DFT results

beta-manganese dioxide (-1.5% biaxial strain in the (100) plane, other dimensions held) was studied in DFT (PBE), where its density of states within about 0.2 eV of the Fermi level equals 0.189 states/eV per atom, its largest spin moment on one atom equals 2.461 μB, its energy relative to the unstrained cell equals 6.945 meV/atom and its mean in-plane stress, positive in tension equals -7.469 GPa. In the lab, unstrained MnO2 (rutile, P42/mnm) shows an ordered moment of 2.34 μB (for Mn, neutron scattering).

Within r2SCAN meta-GGA, Al₆N₃P₂As [P3m1, trigonal] is found to have a formation energy of -0.80 eV per atom.

Within PET-OMat-S+D3(BJ) (machine-learned potential), β-indium monoselenide is found to have a lowest optical phonon at the zone centre (negative if imaginary) of 17.53 cm⁻¹.

SmRu3Si2 [P6/mmm] was studied in DFT (PBEsol), where its formation energy equals -0.58 eV per atom.